Calculated properties

zirconium aluminum carbide Zr5AlC2 in #187 | DFT (PBEsol) | calculated energy band gap 0.00 eV
Cd2Li2KRbTe4 in #21 | MACE-MPA-0 (machine-learned potential) | enthalpy of formation -0.88 eV per atom
lead arsenide PbAs in #12, -4.5% uniaxial strain along [001] | rev-vdW-DF2 | D(E) averaged from about 0.4 eV below to about 0.4 eV above EF 0.262 states/eV per atom | tension-positive uniaxial stress -2.806 GPa
lithium tetraselenophosphate in #31, -0.8% biaxial strain in the (010) plane | r2SCAN meta-GGA | cell volume per atom 23.0 Å3/atom
C2H2BClF3N in P-1 | HSE06+D3(BJ) | calculated energy band gap 6.44 eV
C12H12N2Te2 in P-1 | HSE06+D3(BJ) | calculated energy band gap 2.18 eV
C20H14N4 in #2 | HSE06+D3 | cell volume per atom 9.9 Å3/atom; vs experiment: volume = 10.10 Å³/atom (150 K, diffraction)
ZnCdP8 in P-1 | r2SCAN meta-GGA (remark: doubtful: it includes the strain energy of another functional's geometry) | enthalpy of formation -0.13 eV per atom